HSE06@PBE gives tetragonal ordered Ge₀.₅Si₀.₅O₂ (space group P4̄2₁m, No. 113) (-1.6% biaxial strain parallel to (100)) a computed energy gap of 5.32 eV.
DFT-HSE06 gives GeBi2Te4 (space group R3m) (R3m order with 30% unlike pairs) a computed energy gap of 0.35 eV. Measurements on GeBi2Te4 (R-3m) find a band gap of 0.2 eV (0 K).
optB88-vdW predicts that C13H16Ru (space group P-1) has a computed energy gap of 3.05 eV.
DFT-HSE06 gives HfTa2Fe3 (space group P4/mmm) (on the lattice of NbTa2Fe3) a computed energy gap of 0.00 eV.
DD-RSH-CAM gives MgC2 (space group P42/mnm) (+1.6% biaxial strain in the (001) plane) a computed energy gap of 4.80 eV.
r²SCAN+SOC gives hexagonal ZnAgZr (space group P6̄2m, No. 189) (+3.6% [0001]/[11̄00] shear strain) a computed energy gap of 0.00 eV.
PBEsol+DMFT predicts that Hf4NbC4 (space group I4/m) (-3% biaxial strain in the (001) plane) has a computed energy gap of 0.00 eV.
DFT (LDA) gives cubic PdPtSi₂ (space group Fm3̄m, No. 225) a computed energy gap of 0.00 eV.
DFT (LDA) gives monoclinic Zr₅HfC₃N₃ (space group Cm, No. 8) (-2.4% biaxial strain parallel to (001)) a computed energy gap of 0.00 eV.
HSE06+D3(BJ) gives rhombohedral Bi₂SbGaS₆ (space group R3m, No. 160) (at p = 1.5 GPa) a computed energy gap of 0.72 eV.
DFT-PBEsol predicts that wurtzite-derived Mg₂PN₃ (+2.4% biaxial strain parallel to (100)) has a computed energy gap of 3.36 eV. Experimentally, unstrained Mg2PN3 (Cmc21) has an optical gap of 5.0 eV (at an unstated temperature, by diffuse reflectance spectroscopy).
DFT (LDA) gives BNH2 (space group P43212) (at 1.5 GPa) a computed energy gap of 4.56 eV.
DFT-HSE06 gives tetragonal Sr₂Ca₂AsBiO (space group I4mm, No. 107) (in the unit cell of Sr₂Ca₂SbBiO) a computed energy gap of 1.63 eV.
DFT-r2SCAN gives triclinic ordered Si₀.₅Ge₁.₅N₂O (space group P1, No. 1) (+4.5% biaxial strain parallel to (001)) a computed energy gap of 3.14 eV.
DFT-HSE06 gives monoclinic Cu₂SiSe₃ (space group Cc, No. 9) ((010)-plane biaxial strain: -2.4%, cell clamped out of plane) a computed energy gap of 1.67 eV.
DFT-r2SCAN gives cubic Cu₃Li (space group Pm3̄m, No. 221) (in the unit cell of AuCu₃) a computed energy gap of 0.00 eV.
DFT-PBEsol gives tetragonal Al₅Co₂Mn (space group I4/mmm, No. 139) a computed energy gap of 0.00 eV.
GAM gives tetragonal Fe₄Ti₃ (space group I4/mmm, No. 139) (remark: doubtful) a computed energy gap of 0.00 eV.
DFT (LDA) gives Sb2Te3 (space group P21/m) a computed energy gap of 0.15 eV. When Sb2Te3 (R-3m) is measured, the band gap is 0.28 eV.
DFT-r2SCAN predicts that tetragonal tungsten(VI) oxide (space group P4/ncc, No. 130) (uniaxially strained by +1.2% along [100]) has a computed energy gap of 0.93 eV. As measured, unstrained WO3 (P21/c) has a band gap of 2.8 eV (approximate).
rev-vdW-DF2 gives monoclinic TaLa₂LiO₆ (space group P2₁/c, No. 14) a computed energy gap of 3.98 eV.
r²SCAN+SOC gives VMnIrRh (space group Pmmm) (remark: doubtful) a computed energy gap of 0.00 eV.
DFT-HSE06 predicts that trigonal ordered Sc₄.₅Al₁.₅N (space group P3̄m1, No. 164) has a computed energy gap of 0.00 eV.
DD-RSH-CAM predicts that monoclinic GaInRb₂As₂O (space group Cm, No. 8) (at p = 1 GPa) has a computed energy gap of 1.94 eV.
HSE06+D3(BJ) gives orthorhombic CuBrI (space group Cmc2₁, No. 36) (at p = 4 GPa) a computed energy gap of 0.00 eV.
DFT-HSE06 gives Pb2GeI6 (space group R-3m) a computed energy gap of 2.41 eV.
DFT (LDA) predicts that MnFe2Al3 (space group Cmmm) (at 6 GPa) has a computed energy gap of 0.00 eV.
DFT-HSE06 gives orthorhombic AlInScAg (space group Pmmm, No. 47) a computed energy gap of 0.00 eV.
DFT-HSE06 predicts that Zr2TiPd2Si3 (space group Cmc21) (on the lattice of Zr2TiCo2Si3) has a computed energy gap of 0.00 eV.
DFT-HSE06 predicts that rutile VO2 (space group P42/mnm) (+4.5% shear strain between [001] and [100]) (remark: doubtful: the cells may be in different spin or electronic states, so their differences needn't come from the stated change) has a computed energy gap of 1.48 eV. As measured, unstrained VO2 (phase not stated) has a band gap of 0.6 eV (approximate value).
HSE06+D3 predicts that monoclinic CCl₃F₃Si (space group C2/m, No. 12) (at p = 1.5 GPa) has a computed energy gap of 7.81 eV.
DFT-HSE06 predicts that monoclinic Hg₃SeTe₂ (space group Cm, No. 8) (Imm2 configuration) has a computed energy gap of 0.00 eV.